Computed values

At the HSE level, a neutral O interstitial (Oᵢ) in Ca₂Au₃Ga₄Al (P4̄m2) (30-atom cell) shows a density of states within about 0.4 eV of the Fermi energy of 0.338 states/eV per atom.
At the r2SCAN+SOC level, a neutral In-on-Ga antisite (InGa) in Sc₅In₄Ga (P4/mmm) (40-atom cell) shows a density of states within about 0.4 eV of the Fermi energy of 0.780 states/eV per atom.
According to MS0, a neutral O interstitial in CaMgLa2 (P4mm) (32-atom cell) has a density of states within about 0.4 eV of the Fermi energy of 1.096 states/eV per atom.
According to r²SCAN, La₃Ta₂N₆ (I4/mmm) has a density of states within about 0.4 eV of the Fermi energy of 0.199 states/eV per atom.
According to r2SCAN+SOC, Zr₇TiCo₄ (Imma) (far pair) has a density of states within about 0.4 eV of the Fermi energy of 1.060 states/eV per atom.
According to r²SCAN, a Hg substitutional on Ga (HgGa) in Ta₂GaC MAX phase (1 in 8) has a density of states within about 0.4 eV of the Fermi energy of 0.349 states/eV per atom.
According to GGA-PBEsol, Pb2AsI (R3m) has a density of states within about 0.4 eV of the Fermi energy of 0.114 states/eV per atom.
According to HSE12s, a Ca substitutional on Mg (CaMg) in MgRh₂Pt (P4/mmm) (1 in 8) has a density of states within about 0.4 eV of the Fermi energy of 0.479 states/eV per atom.
At the HISS level, Ba₄LaSn₃O₁₂ (Im3̄m) shows a density of states within about 0.4 eV of the Fermi energy of 0.617 states/eV per atom.
According to vdW-DF, a Cl substitutional on F (ClF) (4-fold site) in Rb₂NaNbOF₅ (I4mm) (1 in 20) (remark: doubtful: the average over energy may be far from the value at the Fermi level itself, and can even change the other way) has a density of states within about 0.4 eV of the Fermi energy of 0.283 states/eV per atom.
At the MGGAC level, a neutral Ru-on-Al antisite (RuAl) (8-fold site) in RuFe₂Al₃ (P4/mmm) (24-atom cell) shows a density of states within about 0.4 eV of the Fermi energy of 0.562 states/eV per atom, a spin polarization around the Fermi energy of -45.23 %, a total spin magnetic moment of the cell of 19.7 μB and a largest atomic spin magnetic moment of 2.461 μB.
According to r²SCAN, La₅Co₂Ge (Fmmm) has a density of states within about 0.4 eV of the Fermi energy of 0.878 states/eV per atom.
According to r²SCAN, Ru₂RhCo₃Al₆ (P1) (remark: doubtful: a missing or small moment may come from starting with too little spin, or none) has a density of states within about 0.4 eV of the Fermi energy of 0.327 states/eV per atom.
According to GGA-PBEsol, a Mo substitutional on Nb (MoNb) in Nb₂CuC (P6₃/mmc) (1 in 16) has a density of states within about 0.4 eV of the Fermi energy of 0.650 states/eV per atom.
According to optB88-vdW, an In substitutional on Mg (InMg) in Sr₄Mg₃ (Cmmm) (1 in 12) has a density of states within about 0.4 eV of the Fermi energy of 1.079 states/eV per atom.
At the mBEEF level, a neutral Ge vacancy defect (VGe) in Ni₅Ge₂ (Cccm) (28-atom cell) shows a density of states within about 0.4 eV of the Fermi energy of 0.809 states/eV per atom.
At the r²SCAN level, Ti₂SiN (P6₃/mmc) shows a density of states within about 0.4 eV of the Fermi energy of 0.403 states/eV per atom.
According to r²SCAN, TaIrRhCo (P-1) has a density of states within about 0.4 eV of the Fermi energy of 0.592 states/eV per atom, a Voigt–Reuss–Hill shear modulus of 175.6 GPa, a Young's modulus (Voigt–Reuss–Hill average) of 440.6 GPa, a Poisson's ratio (Voigt–Reuss–Hill average) of 0.254, a longitudinal wave velocity of the polycrystalline aggregate of 5.743 km/s and a shear sound speed (polycrystalline) of 3.296 km/s.
According to r²SCAN, a neutral Cu-on-Sc antisite (site 1 of 4) in Sc8PdCu2 (C2/m) (33-atom cell) has a density of states within about 0.4 eV of the Fermi energy of 0.828 states/eV per atom.
According to GGA-PBEsol, a neutral Hf vacancy (site 3 of 3) in Hf3Zr2TaN6 (P3m1) (48-atom cell) has a density of states within about 0.4 eV of the Fermi energy of 0.248 states/eV per atom.
According to r²SCAN, a neutral Hf vacancy defect (VHf) in HfZrAu₂ (P4mm) (32-atom cell) has a density of states within about 0.4 eV of the Fermi energy of 0.580 states/eV per atom.
According to r²SCAN, Cu2Sb-type MnAlGe (P4/nmm) has a density of states within about 0.4 eV of the Fermi energy of 0.345 states/eV per atom, a spin polarization around the Fermi energy of 33.79 % and a largest atomic spin magnetic moment of 2.599 μB. Experimentally, MnAlGe (P4/nmm) has an ordered moment of 1.4 μB (powder, for Mn, neutron diffraction).
According to HSE, PbO₂ (Pnma) has a density of states within about 0.4 eV of the Fermi energy of 0.156 states/eV per atom.
At the HSE level, Zn substituting for Al in Mo3Co3Al2 (R32) (1 in 8) shows a density of states within about 0.4 eV of the Fermi energy of 0.580 states/eV per atom.
At the DFT-LDA level, InMnTiS₃ (Cmcm) (remark: not the ground state; doubtful) shows a density of states within about 0.4 eV of the Fermi energy of 0.466 states/eV per atom, a spin polarization around the Fermi energy of -52.99 % and a largest atomic spin magnetic moment of 3.977 μB.
At the DFT-LDA level, TaRe₃S₄Te₄ (R3m) shows a density of states within about 0.4 eV of the Fermi energy of 0.413 states/eV per atom.
According to r²SCAN, a neutral In vacancy defect (VIn) (site 2 of 6) in In₆P₂As₃Sb (P3m1) (36-atom cell) has a density of states within about 0.4 eV of the Fermi energy of 0.501 states/eV per atom.
At the r2SCAN+D3(BJ) level, Sc₇TaPt₂Pd₄Zn₂ (R3m) (far pair) shows a density of states within about 0.4 eV of the Fermi energy of 0.674 states/eV per atom.
According to r²SCAN, Sr₂Cu₃Al₆ (P31m) has a density of states within about 0.4 eV of the Fermi energy of 0.408 states/eV per atom.
According to GGA-PBEsol, a Sn substitutional on In (SnIn) in Hf₃InN (Cmcm) (1 in 6) has a density of states within about 0.4 eV of the Fermi energy of 0.487 states/eV per atom.
According to HSE, a neutral P vacancy defect (VP) (9-fold site) in CrNiP (P6̄2m) (27-atom cell) has a density of states within about 0.4 eV of the Fermi energy of 0.322 states/eV per atom, a spin polarization around the Fermi energy of 25.51 %, a total spin magnetic moment of the cell of 29.01 μB and a largest atomic spin magnetic moment of 3.455 μB.
According to GGA-PBEsol, a neutral Co-on-Zr antisite (CoZr) in MgZrCo₂ (Fm3̄m) (32-atom cell) has a density of states within about 0.4 eV of the Fermi energy of 0.713 states/eV per atom, a spin polarization around the Fermi energy of -9.41 %, a total spin magnetic moment of the cell of 4.95 μB and a largest atomic spin magnetic moment of 1.905 μB.